Computed values

[PBEsol] CuGaSe2 (Pmn21), +2% biaxial strain in the (100) plane: atomic volume = 22.7 Å³/atom [expt.: unstrained CuGaSe2 (I-42d): volume 21.76 Å³/atom (293 K, diffraction)]
[r2SCAN] Hg2SeTe (R3m): Voigt–Reuss–Hill shear modulus = 13.15 GPa, VRH-averaged elastic modulus E = 35.89 GPa, elastic stiffness coefficient c11 = 66.30 GPa, elastic stiffness coefficient c12 = 34.72 GPa, elastic stiffness coefficient c13 = 30.84 GPa, elastic stiffness coefficient c33 = 72.14 GPa
[PBEsol] NaCl-type lanthanum monophosphide: polycrystalline P-wave velocity = 5.149 km s⁻¹, transverse acoustic velocity v_T in polycrystalline form = 2.969 km s⁻¹, Debye temperature Θ_D from the average sound velocity = 328.4 K
[PET-OMat-S (machine-learned potential)] InPtZn (Imma): ΔE_f = -0.34 eV per atom
[PET-MAD-S 1.6 (machine-learned potential)] rhombohedral Ga7P4As3 (R3, no. 146): elastic stiffness coefficient c44 = 40.32 GPa, ν_H = 0.237, theoretical Vickers hardness (H_v, empirical model) = 6.789 GPa, polycrystalline P-wave velocity = 5.292 km s⁻¹, transverse acoustic velocity v_T in polycrystalline form = 3.106 km s⁻¹, Debye temperature Θ_D from the average sound velocity = 369.8 K
[rVV10] hexagonal BP (boron monophosphide) (P63/mmc, no. 194): lattice constant a = 3.225 angstrom, unit-cell parameter c = 7.352 angstrom, calculated density = 2.096 g/cm³, average nearest-neighbor distance = 1.862 angstrom, closest interatomic contact involving boron = 1.862 angstrom [expt.: BP (sphalerite, F-43m): density 2.9 g/cm³ (low-temperature form)]
[GFN1-xTB (tight binding)] orthorhombic WMo3S8 (Imm2, no. 44), -0.75% uniaxial deformation along [001] (remark: doubtful): orientationally averaged effective hole mass (harmonic average) = 1.200 m₀
[PBE] zincblende magnesium telluride: Voigt–Reuss–Hill shear modulus = 16.12 GPa, VRH-averaged elastic modulus E = 41.52 GPa, elastic stiffness coefficient c11 = 43.44 GPa, elastic stiffness coefficient c12 = 27.22 GPa, elastic stiffness coefficient c44 = 25.46 GPa